According to DFT-r2SCAN, SrZr2As3 [No. 164] has a net magnetic moment μ of 0.00 μB/atom.

At the DFT-r2SCAN level, NbVMn6 [No. 123] shows a net magnetic moment μ of 0.28 μB/atom.

At the DFT-r2SCAN level, Co3Zn4 [No. 166] (remark: the magnetic order is undecided) shows a net magnetic moment μ of 0.74 μB/atom.

According to r2SCAN+rVV10, NiSe4 [No. 1] has a net magnetic moment μ of 0.00 μB/atom.

At the DFT-r2SCAN level, YPdRuO5 [C2/c] shows a net magnetic moment μ of 0.00 μB/atom.

According to DFT-HSE06, HgBeSe2 [I-42d] has a theoretical band gap of 1.90 eV.

At the r2SCAN+rVV10 level, SnC [R-3] shows a cell volume per atom of 18.9 Å³ per atom.

According to DFT-HSE06, In6Si2O7 [No. 147] has a theoretical band gap of 0.80 eV.

At the r2SCAN+rVV10 level, Y2FeS5 [No. 14] shows a largest atom-resolved magnetic moment of 2.95 μ_B, a magnetisation μ_0M of 0.00 T and a magnetic energy difference ΔE = E_other − E_FM (lowest-energy other order) of -321 meV per magnetic atom.

According to DFT-r2SCAN, Cr5AlC4 [No. 194] has a G of 90 GPa and a Young's modulus of 231 GPa.

At the r2SCAN+rVV10 level, Ge3As2Se3 [Cm] shows a cell volume per atom of 26.9 Å³ per atom.

According to DFT-r2SCAN, CrHf3N5 [No. 187] has a net magnetic moment μ of 0.00 μB/atom.

At the r2SCAN+rVV10 level, FeRh3Bi12 [No. 148] shows a cell volume per atom of 28.0 Å³ per atom.

According to r2SCAN+rVV10, Mg3P2 [No. 164] has a net magnetic moment μ of 0.00 μB/atom.

According to DFT-r2SCAN, the MnPd2Zn(100) surface [No. 51] has a surface formation energy of 1.55 J/m2.

At the r2SCAN+U level, bixbyite-type Cr2O3 shows a theoretical smallest direct band-gap energy E_g,dir of 1.88 eV. In the lab, Cr2O3 (corundum, R-3c) shows a smallest direct gap of 3.2 eV (film, 300 K, UV-Vis-IR absorption).

According to PBEsol+DMFT at 600 K with a fixed double counting, paramagnetic, FeNiPd2As2 [P-4m2] has a DMFT gap in the paramagnetic phase of 0.0 eV, an effective mass enhancement from dynamical mean-field theory of 1.25, a DMFT electronic specific heat coefficient per formula unit of 3.4 mJ/(mol K²), a largest instantaneous local magnetic moment along one axis from DMFT of 1.79 μ_B and a largest long-lived local moment along one axis in paramagnetic DMFT of 0.20 μ_B.

At the r2SCAN+U level, MnTi2GeO6 [R-3] shows a net magnetic moment μ of 0.00 μB/atom.

According to DFT-r2SCAN, Ti4In3B2 [No. 187] has a net magnetic moment μ of 0.00 μB/atom.

At the r2SCAN+rVV10 level, Mg2SiTe4 [No. 112] shows a cell volume per atom of 39.5 Å³ per atom.

According to r2SCAN+rVV10, ThCu5Sb3 [No. 6] has a cell volume per atom of 19.1 Å³ per atom.

According to r2SCAN+U, CrSiO3 [No. 69] has a cell volume per atom of 12.7 Å³ per atom.

At the vdW-DF3-opt2 level, α-Sb2Te3 shows a cell volume per atom of 32.5 Å³ per atom. Experiment gives it a volume of 31.97 Å³/atom (302 K, diffraction).

According to r2SCAN+rVV10, Ni2Au2Se5 [No. 6] has a cell volume per atom of 18.8 Å³ per atom.

According to DFT-r2SCAN, Sr5C2Te [P-6m2] has a cell volume per atom of 41.9 Å³ per atom.

According to DFT-r2SCAN, SrNb2O5 [No. 10] has a ΔE_f of -3.01 eV/atom.

According to DFT-r2SCAN, the Zr5Pb3O(11-22) surface [No. 193] has a surface formation energy of 1.16 J/m2.

According to DFT-r2SCAN, Mn2Ni2GeSb [No. 122] has a cell volume per atom of 15.8 Å³ per atom.

According to DFT-r2SCAN, YNbO4 [P2/c] (element: Li) has an average binding energy of interstitial Li of 0.71 eV, an average Li insertion potential vs. Li metal of 0.71 V, a volumetric strain ΔV/V_0 due to filling with Li of 14.7 % and an energy above competing phases after full Li insertion of 92 meV per atom.

At the DFT-r2SCAN level, the CrRu3Al2(10-12) surface [No. 164] shows a workfunction of 4.76 eV.

According to r2SCAN+rVV10, CuN3 [I41/amd] has a net magnetic moment μ of 0.00 μB/atom.

At the r2SCAN+rVV10 level, Ga2TaTe5 [No. 2] shows a ΔE_f of -0.36 eV/atom.